DFT results

- full-Heusler LiPd<sub>2</sub>Ge, uniaxial [001] strain of -3%: PBEsol (remark: without LO-TO splitting) ω<sub>max</sub>(Γ) 408 cm⁻¹
- LaPb<sub>3</sub> (Pm-3m, no. 221), P = 4 GPa: PBEsol (remark: without LO-TO splitting) ω<sub>max</sub>(Γ) 134 cm⁻¹
- CaCuO2 (P4/mmm): LDA (remark: without LO-TO splitting) ω<sub>max</sub>(Γ) 641 cm⁻¹; vs observed: CaCuO2 (infinite-layer, P4/mmm): highest zone-centre phonon 573 cm⁻¹ (film, 300 K, infrared reflectivity)
- alpha-zirconium: PET-OMAD-S (machine-learned potential) (remark: without LO-TO splitting) ω<sub>max</sub>(Γ) 161 cm⁻¹
- CsCl-type rhodium aluminide, P = 6 GPa: PET-OMAD-S (machine-learned potential) (remark: without LO-TO splitting) ω<sub>max</sub>(Γ) 300 cm⁻¹
- lithium indium selenide (R-3m, no. 166): PBEsol (remark: without LO-TO splitting) ω<sub>max</sub>(Γ) 270 cm⁻¹
- rock-salt quicklime, P = 16 GPa: PET-OMAD-S (machine-learned potential) (remark: without LO-TO splitting) ω<sub>max</sub>(Γ) 351 cm⁻¹; vs observed: CaO (Fm-3m) at ambient pressure: highest zone-centre phonon 311 cm⁻¹
- VZrTiN<sub>3</sub> (I4mm, no. 107): SevenNet-0 (machine-learned potential) (remark: without LO-TO splitting) ω<sub>max</sub>(Γ) 481 cm⁻¹
- LiBaF3 (Pm-3m), at 4 GPa: PBEsol (remark: without LO-TO splitting) ω<sub>max</sub>(Γ) 437 cm⁻¹
- Nb<sub>3</sub>Ir (Pm-3n, no. 223): PET-OMAD-S (machine-learned potential) (remark: without LO-TO splitting) ω<sub>max</sub>(Γ) 276 cm⁻¹
- In3PSb2 (Imm2): PBEsol (remark: without LO-TO splitting) ω<sub>max</sub>(Γ) 300 cm⁻¹
- rock-salt thallium(I) chloride: PBEsol (remark: without LO-TO splitting) ω<sub>max</sub>(Γ) 77 cm⁻¹; vs observed: TlCl (Pm-3m): zone-centre TO phonon 63.71 cm⁻¹
- RuAgCu<sub>2</sub> (P3m1, no. 156): PET-OMAD-S (machine-learned potential) (remark: without LO-TO splitting) ω<sub>max</sub>(Γ) 247 cm⁻¹
- CuAuSn (I4/mmm, no. 139): PBEsol (remark: without LO-TO splitting) ω<sub>max</sub>(Γ) 181 cm⁻¹
- HfTiSi<sub>4</sub> (F222, no. 22): PET-OMat-S (machine-learned potential) (remark: without LO-TO splitting) ω<sub>max</sub>(Γ) 384 cm⁻¹
- CaCo<sub>2</sub>Ge<sub>2</sub> (I4/mmm, no. 139): PBEsol (remark: without LO-TO splitting) ω<sub>max</sub>(Γ) 308 cm⁻¹
- TaRuRhAl (P4mm, no. 99): PBEsol (remark: without LO-TO splitting) ω<sub>max</sub>(Γ) 341 cm⁻¹
- osmium dioxide (P4<sub>2</sub>/mnm, no. 136), +3% biaxial (001) strain at constant perpendicular cell length: r2SCAN (remark: without LO-TO splitting) ω<sub>max</sub>(Γ) 629 cm⁻¹; vs observed: unstrained OsO2 (P42/mnm): highest zone-centre phonon 725 cm⁻¹ (single crystal, 295 K, Raman)
- NbTaVC2 (R3m): PBEsol (remark: without LO-TO splitting) ω<sub>max</sub>(Γ) 671 cm⁻¹
- MgZnSe<sub>2</sub> (R-3m, no. 166), under +2.25% shear between [11-20] and [0001]: PBEsol (remark: without LO-TO splitting) ω<sub>max</sub>(Γ) 270 cm⁻¹
- antifluorite lithium sulphide (Fm-3m, no. 225): SCAN (remark: without LO-TO splitting) ω<sub>max</sub>(Γ) 394 cm⁻¹; vs observed: highest zone-centre phonon 373 cm⁻¹ (powder, Raman spectroscopy)
- SnGeO4 (I41/a): PET-OMAD-S (machine-learned potential) (remark: without LO-TO splitting) ω<sub>max</sub>(Γ) 762 cm⁻¹
- AuPd<sub>2</sub>InSn<sub>2</sub> (P-3m1, no. 164): PBEsol (remark: without LO-TO splitting) ω<sub>max</sub>(Γ) 166 cm⁻¹
- L12 Ni3Ge (Pm-3m), at 8 GPa: r2SCAN (remark: without LO-TO splitting) ω<sub>max</sub>(Γ) 320 cm⁻¹